Simulation summary

formula, symmetry, functional, remark, result, experiment
Hf2Pd2GaBi intermetallic, No. 115, r²SCAN, -, volume 21 Å³/atom, -
LiRhS2, P-3m1, r²SCAN, -, net magnetic moment 0.0 μB/atom, -
MgZnGa intermetallic, No. 62, "r2SCAN, for the best-conducting or the mean polarisation", above a zero of ε1 at 1.75 eV that is too damped to count, energy of the lowest plasmon for the best-conducting or the mean polarisation 13.09 eV, -
LiGaSiTe4, No. 82, r²SCAN, -, volume 31 Å³/atom, -
Cs2HgI2F2, No. 139, r2SCAN+rVV10, -, calculated band gap 2.3 eV, -
BaBi7Te2 (barium bismuth telluride), No. 166, "r2SCAN+rVV10, for the best-conducting or the mean polarisation", -, energy of the lowest plasmon for the best-conducting or the mean polarisation 12.94 eV, -
LAH, No. 14, HSE, -, calculated least direct gap 5.49 eV, -
Cs2SrBr4, I4/mmm, HSE, -, calculated band gap 5.4 eV, -
ScMoCrGa intermetallic, No. 131, r2SCAN+rVV10, -, density 6.54 g/cm³; energy above competing phases 327 meV/atom; cohesive energy 4.27 eV/atom, -
beta-bismuth monoiodide, -, HSE, -, calculated least direct gap 1.10 eV, band gap = 0.14 eV (ARPES on cleaved)
KNO3, R3m, r2SCAN+rVV10, -, volume 14 Å³/atom, "volume = 15.04 Å³/atom (123 K, diffraction)"
NaBaP (sodium barium phosphide), No. 189, r2SCAN+rVV10, -, static dielectric constant 18, -